GGA-PBEsol run on LuMn2Sb2 (P-3m1) finished: theoretical density = 7.927 g/cm^3, average nearest-neighbor distance ⟨d_NN⟩ = 2.675 Å, lattice parameter along the a axis = 4.329 Å, unit-cell parameter c = 6.819 Å, mean distance between the lutetium site and the 6 closest atoms = 3.021 Å
MACE-MPA-0 (machine-learned potential) run on LiMnS2 (C2/m) (remark: not the ground state; doubtful) finished: volume per atom = 15.7 Å³/atom
DFT-LDA run on GaSb3N4 (P-43m) finished: near-Fermi-level density of states (DOS, window half-width ≈ 0.2 eV) = 0.502 states/eV per atom
r²SCAN run on Ti5CN4 (I4/m), biaxially strained by +1.6% in the (001) plane finished: lattice parameter along the a axis = 6.847 Å, unit-cell parameter c = 4.216 Å, theoretical density = 5.165 g/cm^3, average nearest-neighbor distance ⟨d_NN⟩ = 2.109 Å, smallest first-neighbour distance of titanium = 2.108 Å, maximum first-shell bond length around titanium = 2.208 Å
GGA-PBEsol run on Co (Fm-3m), at 5 GPa finished: volume per atom = 10.3 Å³/atom [measured: Co (Fm-3m) at ambient pressure: volume 11.17 Å³/atom (diffraction)]
rev-vdW-DF2 run on PdNb2Te6, sheet, -0.75% biaxial strain in its plane finished: near-Fermi-level density of states (DOS, window half-width ≈ 0.2 eV) = 0.282 states/eV per atom, energy relative to the unstrained structure = 1.016 meV/atom, mean normal membrane stress (tension positive) = -0.505 N/m
PBEsol+U run on GdYP2 (R-3m) finished: near-Fermi-level density of states (DOS, window half-width ≈ 0.2 eV) = 0.119 states/eV per atom, spin polarisation of the electronic states near the Fermi level = 9.04 %, maximum spin magnetic moment on a single atom = 7.015 μ_B
GGA-PBE run on NiPt (R-3m) finished: volume per atom = 13.6 Å³/atom
DFT-LDA run on WReS4 (P-6m2) finished: volume per atom = 16.6 Å³/atom
SevenNet-l3i5 (machine-learned potential) run on InAu7O4 (C2/m) (remark: doubtful: it relaxed to a cell whose proportions differ from the given one's by over 8%) finished: volume per atom = 17.5 Å³/atom
PBE+U run on Cu2MnAlO5 (P63/mmc) finished: heat of formation = -1.80 eV per atom
DFT-LDA run on CdMg2Bi2 (P-3m1) finished: volume per atom = 27.6 Å³/atom
GGA-PBEsol run on CrGaO3 (R32), biaxially strained by +0.75% in the (0001) plane finished: (0001) out-of-plane strain = -0.759 %
SevenNet-l3i5 (machine-learned potential) run on HfTaTi2O8 (P-4m2) finished: volume per atom = 10.6 Å³/atom
rev-vdW-DF2 run on SnO (Cmc21), at 4 GPa finished: lattice parameter along the a axis = 4.619 Å, lattice constant b = 4.832 Å, unit-cell parameter c = 11.49 Å, theoretical density = 6.978 g/cm^3, average nearest-neighbor distance ⟨d_NN⟩ = 2.151 Å, smallest first-neighbour distance of oxygen = 2.151 Å [measured: SnO (Cmc21): a = 5, b = 5.72, c = 11.12 Å (diffraction, on the paper's own axes); SnO (P4/nmm) at ambient pressure: density 6.45 g/cm³ (given as specific gravity)]
revPBE run on ZnMn2S4 (Fd-3m) finished: near-Fermi-level density of states (DOS, window half-width ≈ 0.4 eV) = 0.496 states/eV per atom, spin polarisation of the electronic states near the Fermi level = -83.40 %, maximum spin magnetic moment on a single atom = 1.972 μ_B
GGA-PBEsol run on Ni3Au3Sn2 (Pm), -0.5% biaxial strain in the (001) plane finished: theoretical energy band gap = 0.00 eV
GGA-PBE run on RuCoTiSi6 (I4mm) (remark: doubtful: it includes the strain energy of another functional's geometry) finished: heat of formation = -0.34 eV per atom
GGA-PBEsol run on Ag3Sb (Pmmn) finished: volume per atom = 18.6 Å³/atom [measured: volume 19.03 Å³/atom (diffraction)]
LAK run on TaSbO5 (Pmc21) (remark: doubtful) finished: electron effective mass = 0.88 m_0
GW (G0W0 from PBE) run on Ca2PbZrO6 (Fm-3m) finished: theoretical energy band gap = 4.00 eV
r2SCAN+rVV10 run on Ru5Rh3 (Im-3m) finished: spin polarisation of the electronic states near the Fermi level = -18.51 %, maximum spin magnetic moment on a single atom = 1.427 μ_B
r²SCAN run on ordered Hf0.5Ti0.5IrSi2 (Pm), at 6 GPa finished: lattice parameter along the a axis = 4.660 Å, lattice constant b = 3.823 Å, unit-cell parameter c = 6.396 Å, theoretical density = 10.54 g/cm^3, average nearest-neighbor distance ⟨d_NN⟩ = 2.400 Å, smallest first-neighbour distance of hafnium = 2.443 Å
r2SCAN+rVV10 run on Ga2SeS (P-6m2), -2.4% biaxial strain in the (0001) plane finished: volume per atom = 22.2 Å³/atom